Simulation summary

Crystal	Space group	Case	experimental value	Theory	Remark	Result
Ga3AlSb4	P-43m	(110) surface	-	r²SCAN+rVV10	-	surface energy σ 0.7 J/m^2
monoclinic VFe3Si2	No. 12	-	-	the RPA on formation and cohesion (on r²SCAN's orbitals)	-	formation energy from exact exchange plus RPA correlation (EXX+RPA) -0.346 eV atom⁻¹
rhombohedral BaAl2H8(20-25) surface	No. 166	-	-	r2SCAN meta-GGA	-	surface energy σ 0.2 J/m^2
orthorhombic HgSbAs(010) surface	No. 24	-	-	r²SCAN+rVV10	perhaps lowered by a distortion	surface energy σ 0.4 J/m^2
wurtzite CdTe	P63mc	-	CdTe (F-43m): shear modulus 14.2 GPa, Young's modulus 36.5 GPa (polycrystal, 298 K, hot-pressed Irtran)	r²SCAN+rVV10	-	G 13 GPa; E 36 GPa
Fe8Co2Cu	C2/m	-	-	r2SCAN meta-GGA	-	total magnetic moment per atom 2.3 μB per atom
rhombohedral Cs2Ba2O3	No. 166	-	-	diffusion Monte Carlo on cohesion (with LDA's fixed nodes, against r²SCAN+rVV10)	-	diffusion Monte Carlo correction to the cohesive energy -0.24 eV atom⁻¹
C4HN5	P21/c	-	-	r²SCAN+D4	-	E_latt 105.0 kJ/mol
monoclinic Cu2SiSe3	No. 9	-	-	r²SCAN+rVV10	-	V/N 20 Å³/atom
monoclinic BeSiAsP	No. 9	-	-	HSE06 hybrid DFT	-	calculated direct gap Eg^dir 1.71 eV; calculated Eg (with SOC) 1.66 eV
hexagonal Mg14AlSn	No. 187	-	-	r2SCAN meta-GGA	-	volumetric mass density 2.28 g/cc; energy relative to competing phases 40 meV atom⁻¹; cohesive energy (E_coh) 1.94 eV atom⁻¹; electronic density of states at the Fermi level N(EF) 0.40 per eV per atom
orthorhombic Al5Sb3Te3	No. 25	-	-	diffusion Monte Carlo on cohesion (with LDA's fixed nodes, against r²SCAN+rVV10)	-	diffusion Monte Carlo correction to the cohesive energy -0.08 eV atom⁻¹
ilmenite-type MgSnO3	No. 148	-	MgSnO3 (phase not stated): optical gap 3.38 eV (film, direct allowed, spray-deposited from 1:1 Mg:Sn solution, annealed at 500 C, Tauc plot)	HSE06 hybrid DFT	-	calculated band gap 4.5 eV
orthoferrite SmFeO3	No. 62	-	formation enthalpy -1355 kJ/mol (298.15 K, solid-state electrochemical cells and DSC)	r²SCAN+rVV10	-	E_f -2.9 eV atom⁻¹
hexagonal MnNiGa	P63/mmc	(11-24) surface	-	r2SCAN meta-GGA	-	surface energy σ 1.6 J/m^2
Zn2SeS	I-42d	-	-	r2SCAN meta-GGA	-	total magnetic moment per atom 0.0 μB per atom
hexagonal Rb2Te2(10-11) surface	No. 189	-	-	r²SCAN+rVV10	-	surface energy σ 0.3 J/m^2
monoclinic Ge2V2O7	No. 15	-	-	r²SCAN+U	-	total magnetic moment per atom 0.0 μB per atom
rhombohedral InAl(BO3)2	No. 148	-	-	HSE06 hybrid DFT	-	calculated band gap 6.0 eV
trigonal ZnPtSeO6	No. 163	-	-	r²SCAN+rVV10	-	volumetric mass density 7.73 g/cc; cohesive energy (E_coh) 3.96 eV atom⁻¹
tetragonal Sr5Ti5O13	No. 83	double counting: following, bands: r2scan, kelvin: 600	-	r²SCAN+DMFT at 600 K	-	magnetic-ion share of the DMFT DOS at the gap edge where that share is smaller (0 if gapless or if a wide band sets the gap) 0.00 %
monoclinic Sr(H2PO2)2(100) surface	No. 15	-	-	r2SCAN meta-GGA	-	surface energy σ 0.0 J/m^2
orthorhombic Y4PdGa3(001) surface	No. 25	-	-	r2SCAN meta-GGA	-	surface energy σ 0.9 J/m^2
cubic Li2AgSb	No. 216	-	volume 17.83 Å³/atom (diffraction)	AFQMC on the volume (with the RPA's size correction)	-	bulk modulus from auxiliary-field quantum Monte Carlo 58.7 GPa; AFQMC equilibrium volume 17.69 Å³/atom; AFQMC volume correction -2.2 %